spinel MnIn₂O₄ (-0.75% biaxial strain in the (001) plane) was studied in PET-OMat-S (machine-learned potential), where its atomic volume equals 13.7 Å^3/atom. Within PBEsol, In2GaAlO6 (space group R3) (+3% biaxial strain in the (11-20) plane) is found to have an atomic volume of 11.2 Å^3/atom. WMoGeSi3 (space group P4mm) (+2% biaxial strain in the (001) plane) was studied in r2SCAN, where its atomic volume equals 14.3 Å^3/atom. Within r2SCAN, KNbSe₃ (space group R3m) is found to have an atomic volume of 27.7 Å^3/atom. AuCuSn2 (space group P3m1) was studied in PET-OMat-S (machine-learned potential), where its atomic volume equals 21.6 Å^3/atom. InHgAsS₃ (space group Cc) was studied in PET-MAD-S 1.6 (machine-learned potential), where its atomic volume equals 25.4 Å^3/atom. Within PET-MAD-S 1.6 (machine-learned potential), LuGaO₃ (space group P6₃/mmc) (-0.8% biaxial strain in the (11-20) plane) is found to have an atomic volume of 11.8 Å^3/atom. LiHgB2 (space group P-6m2) (at 6 GPa) was studied in PBE, where its atomic volume equals 12.6 Å^3/atom. Within PBEsol+D3(BJ), MgZnO2 (space group Cm) is found to have an atomic volume of 11.7 Å^3/atom. delta′-NbN (space group P6₃/mmc) (+0.5% biaxial strain in the (0001) plane) was studied in PBEsol, where its atomic volume equals 10.5 Å^3/atom. In the lab, unstrained NbN (P63/mmc) shows a volume of 10.55 Å³/atom (diffraction). Within PET-MAD-S 1.6 (machine-learned potential), MgH2 (space group Imma) (started as C2/m) is found to have an atomic volume of 16.3 Å^3/atom. When MgH2 (P42/mnm) is measured, the volume is 10.27 Å³/atom (diffraction). Within LDA, LiZnPS₄ (space group I-4) (-1.5% biaxial strain in the (001) plane) is found to have an atomic volume of 19.7 Å^3/atom. Experimentally, unstrained LiZnPS4 (I-4) has a volume of 20.96 Å³/atom (diffraction). Within PBEsol, Mg₂ZnO₃ (space group Pmmm) (at 3 GPa) is found to have an atomic volume of 9.3 Å^3/atom. TiSi₄C₅ (space group R3m) (+2% biaxial strain in the (0001) plane) was studied in GFN1-xTB (tight binding), where its atomic volume equals 11.6 Å^3/atom. CdSnO₂ (space group P-6m2) was studied in r2SCAN+rVV10, where its atomic volume equals 16.8 Å^3/atom. ordered In₀.₅Al₀.₅P₀.₅Sb₀.₅ (space group R3m) (at 3 GPa) was studied in r2SCAN, where its atomic volume equals 26.3 Å^3/atom.